compound, space group, system, theory, remark, result, lab value
TiPt2S2Se4, -, "nanosheet, -2% uniaxial strain along the shortest lattice vector", PBEsol, doubtful, conduction band minimum below the vacuum level 4.9 eV, -
alpha-silicon nitride, -, biaxially strained by -0.5% in the (11-20) plane, PBEsol, -, V/N 10 Å³ per atom, unstrained Si3N4 (P31c): volume = 10.49 Å³/atom (diffraction)
ScLi2, "I4/mmm, No. 139", -, r2SCAN, -, computed band gap Eg 0.0 eV, -
CsPbBr2Cl, "P4/mmm, No. 123", biaxially strained by +1.6% in the (100) plane, rSCAN, -, computed minimum direct band gap 2.061 eV, "unstrained CsPbBr2Cl (alloy, Pnma): band gap = 2.59 eV"
InGa2P2As, "I-4m2, No. 119", -, PET-OMAD-S (machine-learned potential), without LO-TO splitting, highest-frequency Γ mode without LO–TO splitting 338 1/cm, -
molybdenum disulfide, -, "nanosheet, uniaxially strained by +3% along a shortest lattice vector, transverse dimensions unchanged", PBEsol, -, mean nearest-neighbor separation 2.388 angstrom; thickness d from the bottommost to the topmost atom 3.087 angstrom; minimum first-shell coordination distance d_min of Mo 2.388 angstrom; largest Mo–ligand distance in the first coordination shell 2.409 angstrom, -
Ta4MoC5, R-3m, -, LDA, -, electronic density of states near the Fermi level (within about 0.2 eV) 0.361 states/eV per atom, -
CdZn5S4Se2, "P3m1, No. 156", -, MS2, -, hole conductivity effective mass (directional harmonic mean) 0.396 m_0, -